Calculated properties

[r²SCAN] In₂AsN (space group P4̄m2, #115), -3% biaxial strain in the (001) plane: volume = 21 Å³ per atom
[PET-MAD-S 1.6 (machine-learned potential)] Ta3NbO10 (space group Pm), -0.8% biaxial strain in the (001) plane: volume = 14 Å³ per atom
[PET-OMat-S (machine-learned potential)] Ni3PdGeSi3 (space group Pm): volume = 13 Å³ per atom
[SevenNet-0 (machine-learned potential)] NbP (space group I4₁md, #109), +3% biaxial strain in the (110) plane: volume = 17 Å³ per atom
[PET-OMAD-S (machine-learned potential)] Ru₆Ge₂Si (space group P6̄, #174), +1% biaxial strain in the (0001) plane: volume = 14 Å³ per atom
[PBEsol] ZrAl3-type Pd₃Tl, +1.5% biaxial strain in the (110) plane: volume = 16 Å³ per atom
[PET-MAD-S 1.6 (machine-learned potential)] ScGa₂BN₄ (space group Pm, #6): volume = 10 Å³ per atom
[PBE] Co₂CuAl₅ (space group Pm, #6): volume = 13 Å³ per atom
[r2SCAN+D3(BJ)] zinc-blende ZnS (space group F-43m), +0.5% uniaxial strain along [110]: volume = 19 Å³ per atom; vs experiment: unstrained ZnS (F-43m): volume 19.09 Å³/atom (diffraction)
[MACE-MPA-0 (machine-learned potential)] tetragonal SrRuO₃ (space group I4/mcm, #140), -1.2% biaxial strain in the (001) plane: volume = 12 Å³ per atom; vs experiment: unstrained SrRuO3 (Pnma): volume 12.08 Å³/atom (diffraction)
[PET-MAD-S 1.6 (machine-learned potential)] HfZrTi₂Si₈ (space group Cm, #8), at 2 GPa: volume = 15 Å³ per atom
[MACE-MPA-0 (machine-learned potential)] Ca₃Zr₂HfO₉ (space group P3̄m1, #164): volume = 14 Å³ per atom
[LDA] YLuGaN₃ (space group P3m1, #156): volume = 12 Å³ per atom
[LDA] ScGaAlN₃ (space group Imm2, #44), -1% biaxial strain in the (001) plane: volume = 9 Å³ per atom
[GFN1-xTB (tight binding)] InGa3N3Sb (space group P3m1), -1% biaxial strain in the (0001) plane: volume = 15 Å³ per atom
[PBEsol] Ti₃Mo₃Co₇ (space group R3m, #160), -1.5% biaxial strain in the (11-20) plane: volume = 12 Å³ per atom